compound, space group, theory, atomic volume [A^3/atom], experimental value
Ta6CrGa, Pm-3, r²SCAN, 17.1, -
Rh6TiAl, Pmm2, GGA-PBEsol, 13.8, -
CaHf3N, R-3m, r²SCAN, 19.2, -
LaAu2ZnGa, F222, r²SCAN, 21.0, -
Ni3PdPt4Sn4, Cm, GGA-PBEsol, 16.1, -
InAl2Se3, C2/m, r²SCAN+D3(BJ), 26.7, -
Hf3ZnP, Cmcm, PET-OMAD-S (machine-learned potential), 18.7, -
Ag4Al3, R3, DFT-LDA, 15.7, -
Hf3TiPt6Ni6, Fmm2, MACE-MPA-0 (machine-learned potential), 14.4, -
IrGa2, P-62m, SevenNet-l3i5 (machine-learned potential), 15.2, IrGa2 (Cmcm): volume = 15.32 Å³/atom (diffraction)
ZrFe2OsB2, Cmmm, MACE-MPA-0 (machine-learned potential), 11.4, -
InSbSe, Pm, r²SCAN+D3(BJ), 33.5, -